Calculations on BaCa2Sb2 [P-3m1, #164] with EV93 yield a ⟨ε∞⟩ of 7.373 and a directionally averaged long-wavelength refractive index of 2.715.
Calculations on NbZrCGe [P-6m2] with HSE06 yield a formation enthalpy of -0.8 eV per atom.
With SevenNet-l3i5 (machine-learned potential), we obtain for RuZn2Ge [P6_3/mmc, #194] (remark: doubtful: it relaxed to a cell whose proportions differ from the given one's by over 8%) a lowest optical phonon frequency at Γ (imaginary shown as negative) of 56.97 cm-1.
With GGA-PBEsol, we obtain for CuAsS [P-3m1, #164] ((10-10) plane strained biaxially by -0.8%) a volume per atom of 19 Å3/atom. In experiments on unstrained CuAsS (Pnma), the volume is 19.35 Å³/atom (298 K, diffraction).
Calculations on cubic perovskite CsHgF3 [Pm-3m] with GW (G0W0@PBE) yield a theoretical bandgap energy of 2.4 eV.
Calculations on Na4H2O2BrCl [Pm, #6] with r²SCAN yield a ρ_calc of 2.527 g/cm3, an average nearest-neighbor distance of 1.857 angstrom, a unit cell dimension a of 6.129 angstrom, a b lattice parameter of 3.697 angstrom, a unit-cell edge length c of 7.340 angstrom and a lattice angle β of the conventional cell of 107.5 °.
Calculations on NbTi5C6 [P-3m1, #164] (+1.5% axial strain in the [0001] direction) with PET-MAD-S 1.6 (machine-learned potential) (remark: without LO-TO splitting) yield a highest optical phonon frequency at Γ of 695 cm-1.
Calculations on SrAl2Ga2S7 [P-1, #2] with HSE06 yield a mean Al–neighbor distance (4 nearest neighbors) of 2.256 angstrom.
With GGA-PBEsol, we obtain for BaLa2ZnTe5 [I4/mcm, #140] (remark: doubtful: the gap is so narrow that the bands may be crossed or inverted) a theoretical bandgap energy of 0.1 eV.
Calculations on TiPtSi [F-43m] (-0.5% biaxial strain in the (001) plane) with r²SCAN yield a strain energy per atom of 0.653 meV/atom and a mean biaxial stress (tension positive) of -1.147 GPa.
With optB88-vdW, we obtain for Co3Si [Fm-3m] a formation enthalpy of -0.2 eV per atom.
With r²SCAN, we obtain for In2P3N5 [I-4m2] (at 2 GPa) (remark: without LO-TO splitting) a highest optical phonon frequency at Γ of 523 cm-1.